Calculated properties

At the GGA-PBEsol level, In$_{2}$AuCl$_{3}$ (No. 164) (under an applied pressure of 3 GPa) (remark: doubtful) shows a lattice constant a of 4.177 Å and a lattice constant c of 9.657 Å.

At the Tersoff (force field) level, GeSi6 (R3m) (+1% biaxial strain in the (0001) plane) shows an energy relative to the unstrained cell of 2.613 meV/atom and a mean in-plane stress, positive in tension of 2.038 GPa.

According to PBE+U, Li$_{3}$CoNi$_{4}$O$_{8}$ (No. 12) has a net moment of 0.38 μB per atom.

At the GGA-PBE level, MnMoCN (No. 187) shows a density of states within about 0.2 eV of the Fermi level of 0.650 states/eV per atom, a spin polarisation near the Fermi level of -9.92 % and a largest spin moment on one atom of 2.388 μB.

At the HSE level, AuAlAsBr (R3m) shows a calculated smallest direct gap of 1.775 eV.

According to GGA-PBEsol, NbCu (P-6m2) has an energy of formation of 0.24 eV per atom.

At the PET-OMat-S (machine-learned potential) level, LaOs3Sn2 (P6/mmm) shows a bulk modulus of 158 GPa.

According to GGA-PBE, ZrTaSi$_{4}$ (No. 38) has a density of states within about 0.2 eV of the Fermi level of 0.444 states/eV per atom.

According to rev-vdW-DF2, WSeTe (No. 164) (P$\bar{3}$m1-type order, 0% pairs of dissimilar atoms) has an energy relative to the P-6m2 order with 0% unlike pairs of 0.224 meV/atom.

According to PET-OMAD-S (machine-learned potential), Te (No. 221) (under an applied pressure of 4 GPa) has a volume of 29.1 Å³ per atom. Experimentally, Te (P3221) at ambient pressure has a volume of 33.77 Å³/atom (diffraction).

According to r²SCAN, TaNb$_{5}$C$_{2}$N$_{4}$ (No. 12) (+1.6% isotropic strain within the (010) plane) has a longest distance from C to its first shell of neighbours of 2.191 Å and a strain normal to the (010) plane of -1.167 %.

According to PET-OMat-S (machine-learned potential), orthorhombic PtSi (No. 62) has a volume of 15.3 Å³ per atom. As measured, it has a volume of 14.95 Å³/atom (diffraction).